Simulation summary

compound  symmetry  system  method  remark  result  experiment
VHf2Pt2S10  P-3m1  -  PBE0  -  net spin moment 0.1 μ_B/atom  -
famatinite-type In3GaAs4  -  +3% uniaxial strain along [001], other dimensions held  CAM-B3LYP  -  calculated band gap 2.3 eV  unstrained In0.75Ga0.25As (alloy, F-43m): band gap = 0.57 eV (12 K, band-to-band photoluminescence peak)
Sc4CSeS2  P-1  +2.4% biaxial strain in the (001) plane  SOGGA  -  density of states within about 0.4 eV of the Fermi energy 0.353 states/eV per atom  -
Ti7CoCu8  Pmm2  -  r²SCAN-L  -  density of states within about 0.4 eV of the Fermi energy 0.669 states/eV per atom  -
BaSr3Zr4O12  P-42m  +1% biaxial strain in the (001) plane, other dimensions held  rigid-ion Morse (force field)  -  strain energy 3.138 meV/atom; mean in-plane stress σ∥ (positive = tensile) 3.459 GPa  -
TiB  Pnma  -  r²SCAN  -  density of states within about 0.2 eV of the Fermi energy 0.458 states/eV per atom; Voigt–Reuss–Hill shear modulus 202.3 GPa; polycrystalline Young's modulus (Hill) 462.4 GPa; isotropic Poisson ratio (VRH) 0.143; longitudinal sound velocity vl (polycrystalline) 10.27 km s⁻¹; transverse wave speed cT in a polycrystalline solid 6.633 km s⁻¹  Young's modulus = 467 GPa (whisker)
Mg4La4Zn3CdIn4  P-43m  -  PBEsol  -  bulk modulus K 54 GPa  -
FeBi2  I4/mcm  spins 90° spiral  rev-vdW-DF2  doubtful  ΔE vs. the FM-start solution 116.7 meV per Fe atom  -